- CsSmCdSe3 (space group Cmcm): r²SCAN+D4 (remark: 4f levels left out) calculated band gap 2.60 eV [experimental value: band gap = 2.45 eV (single crystal, (001) face)]
- pseudowollastonite-type SrSiO$_3$: AM05 calculated band gap 4.80 eV
- Ca$_3$Ga$_3$TaSi$_2$O$_{14}$ (space group P321): r2SCAN calculated band gap 4.76 eV
- yttrium aluminum garnet (Y$_3$Al$_5$O$_{12}$), r2SCAN-optimized structure: HSE06 with spin-orbit coupling calculated band gap 6.24 eV [experimental value: band gap = 6.5 eV]
- orthorhombic GeS, using the r2SCAN-rVV10 relaxed structure: DD-r²SCANH with spin-orbit coupling calculated band gap 1.74 eV [experimental value: band gap = 1.8 eV (orthorhombic)]
- monoclinic CuF2 (space group P21/c): revTPSS calculated band gap 0.85 eV
- monoclinic GaTe (space group C2/m): revPBE+D3 calculated band gap 0.82 eV [experimental value: band gap = 1.66 eV (layered, 300 K)]
- chalcopyrite CuInS$_2$, r2SCAN-optimized structure: HSE06 calculated band gap 1.19 eV [experimental value: band gap = 1.5 eV (optical absorption and thermoreflectance)]
- KGaSnSe$_4$ (space group I222), using the r2SCAN-rVV10 relaxed structure: r²SCAN+rVV10's gap plus its shift to 300 K, by r²SCAN's harmonic phonons, and in part a learned potential's expansion of a structure that it relaxed and DFT didn't calculated band gap 1.74 eV [experimental value: KGaSnSe4 (γ, cubic, Pa-3): band gap = 2.1 eV]
- Rh$_2$O$_3$ (space group R$\bar{3}$c), r2SCAN-optimized structure: G₀W₀@r²SCAN calculated band gap 1.67 eV [experimental value: band gap = 1.4 eV (I)]
- PrAs (space group Fm$\bar{3}$m): HSEsol (remark: 4f levels left out) calculated band gap 0.00 eV
- CdCl2-type NiI$_2$ (space group R$\bar{3}$m): r²SCAN0 calculated band gap 3.85 eV [experimental value: optical gap = 1.25 eV]